With LDA, we obtain for AgCu2Sn (Pm) an E_form of 0.0 eV atom⁻¹.
Calculations on MnFe2Ni3 (C2/m, No. 12) (under uniaxial strain of -1% in the [100] direction) with PBEsol yield a volume of 11 Å3/atom.
Calculations on MnNiS2 (P4/mmm, No. 123) with MACE-MPA-0 (machine-learned potential) yield a volume of 15 Å3/atom.
Calculations on SrCdF4 (R-3m, No. 166) (at a pressure of 4 GPa) with RPBE yield a calculated bandgap of 4.6 eV.
Calculations on ordered Mo0.5W0.5O3 (P4/mmm, No. 123) (+1% biaxial strain parallel to (001)) with r2SCAN (remark: without LO-TO splitting) yield a maximum zone-center phonon frequency (no LO-TO splitting) of 962 1/cm.
With PBE, we obtain for Er5NiPb3 (P63/mcm, No. 193) a lattice parameter along the a axis of 9.105 angstrom and a lattice parameter c of 6.615 angstrom.
Calculations on InB4As5 (R3m, No. 160) with PBEsol yield a mean density of states in a window of roughly ±0.2 eV centred on E_F of 0.231 states/eV per atom.
Calculations on Nowotny–Juza lithium zinc phosphide (+2% biaxial strain in (001), no Poisson relaxation) with PBEsol (remark: without LO-TO splitting) yield a maximum zone-center phonon frequency (no LO-TO splitting) of 363 1/cm. When unstrained LiZnP (F-43m) is measured, the highest zone-centre phonon is 363 cm⁻¹ (Raman scattering).
Calculations on SrBiCuS3 (Cmcm, No. 63) with BLYP (remark: without LO-TO splitting) yield a maximum zone-center phonon frequency (no LO-TO splitting) of 247 1/cm.
Calculations on bcc elemental iron (Im-3m, No. 229) (+1% biaxial strain parallel to (001)) with LDA yield a volume of 10 Å3/atom. Experimentally, unstrained Fe (Im-3m) has a volume of 11.70 Å³/atom (8 K, diffraction).
Calculations on PbGeSi14 (P-42m, No. 111) with rSCAN yield a calculated bandgap of 0.2 eV.
Calculations on InAlO3 (P63/mmc, No. 194) with PET-OMAD-S (machine-learned potential) yield a min. optical phonon freq. at Γ (imag. as negative) of 91.74 1/cm.
With PBEsol, we obtain for Hf2Ta2NbC5 (R-3m) a lattice parameter along the a axis of 3.186 angstrom, a lattice parameter c of 39.02 angstrom, a ρ_calc of 12.66 g/cm3, a mean nearest-neighbor separation of 2.242 angstrom, a minimum first-shell coordination distance d_min of Hf of 2.274 angstrom and a longest Hf–neighbour distance in the first coordination sphere of 2.296 angstrom.
Calculations on LaCuSTe (P21/c) with PBE+D3 yield an electron effective mass of 0.27 m0.
With PBEsol, we obtain for ordered Ta0.2Nb0.8N (Cm, No. 8) an E_form of -1.4 eV atom⁻¹.
Calculations on tungstic oxide (WO3) (Cmcm, No. 63) ([001], [100] shear strain component = +4.5%) with PBE (remark: doubtful) yield a mean nearest-neighbor separation of 1.823 angstrom and a minimum first-shell coordination distance d_min of O of 1.794 angstrom.
With WC, we obtain for Cu (Fm-3m) a mean density of states in a window of roughly ±0.2 eV centred on E_F of 0.298 states/eV per atom and a Fermi velocity averaged over the Fermi surface of 10.90 10⁵ m/s.
With PET-OMat-S (machine-learned potential), we obtain for Hg2PCl (P3m1) an E_form of -0.2 eV atom⁻¹.
With PET-MAD-S 1.6 (machine-learned potential), we obtain for Na6SbBi (P-6m2, No. 187) a single-crystal elastic constant C44 of 6.40 GPa, a Voigt-Reuss-Hill Poisson ratio ν_VRH of 0.266, a longitudinal wave velocity of the polycrystalline aggregate of 3.253 km s⁻¹, a transverse sound velocity v_t of the polycrystalline aggregate of 1.837 km s⁻¹ and a Debye temperature (elastic) of 196.0 K.
Calculations on Sr3PbF8 (Cmmm, No. 65) with PET-MAD-S 1.6 (machine-learned potential) yield a volume of 16 Å3/atom.
With PET-OMat-S (machine-learned potential), we obtain for Sc2TlBi3 (P-6m2, No. 187) (remark: without LO-TO splitting) a maximum zone-center phonon frequency (no LO-TO splitting) of 186 1/cm.
Calculations on FeSe (P4/nmm) with rev-vdW-DF2 (remark: doubtful) yield a volume of 18 Å3/atom. In experiments on it, the volume is 19.68 Å³/atom (293 K, diffraction).
Calculations on cubic barium titanium oxide with PBEsol yield a volume of 13 Å3/atom. As measured, it has a volume of 12.86 Å³/atom (diffraction).
Calculations on WVS3Se (P3m1) with r2SCAN (remark: doubtful: it includes the strain energy of another functional's geometry) yield an E_form of -0.9 eV atom⁻¹.
With PBEsol, we obtain for Ni2Cu3 (I4/mmm, No. 139) (under uniaxial strain of +3% in the [110] direction) (remark: doubtful) a mean density of states in a window of roughly ±0.2 eV centred on E_F of 0.810 states/eV per atom.
Calculations on a sheet of ordered AlSe0.5S0.5 with PBE0@PBE yield an electron affinity χ of 2.9 eV.
With PBEsol, we obtain for NbZrCN (P4/mmm, No. 123) (at a pressure of 12 GPa) a lattice parameter along the a axis of 3.130 angstrom, a lattice parameter c of 4.472 angstrom, a ρ_calc of 7.965 g/cm3, a mean nearest-neighbor separation of 2.213 angstrom, a minimum first-shell coordination distance d_min of Zr of 2.213 angstrom and a longest Zr–neighbour distance in the first coordination sphere of 2.236 angstrom.
Calculations on MnPTe3 (C2/m, No. 12) with RPBE (remark: doubtful: it includes the strain energy of another functional's geometry) yield an E_form of 0.0 eV atom⁻¹.
With r2SCAN, we obtain for NbWCo4 (P-6m2, No. 187) ([0001], [1-100] shear strain component = +3.6%) (remark: doubtful) a minimum first-shell coordination distance d_min of W of 2.650 angstrom.
With PBEsol, we obtain for SnPbZr2O6 (Pmm2, No. 25) (remark: doubtful: it includes the strain energy of another functional's geometry) an E_form of -2.5 eV atom⁻¹.
Calculations on CsBaSb4 (Pm, No. 6) (-0.5% biaxial strain parallel to (100)) with PBE yield a longest Ba–neighbour distance in the first coordination sphere of 4.295 angstrom and an ε_⊥ (normal to the (100) plane) of 0.391 %.
Calculations on Ga2PI (P3m1) with MS2 (remark: doubtful: it includes the strain energy of another functional's geometry) yield an E_form of -0.1 eV atom⁻¹.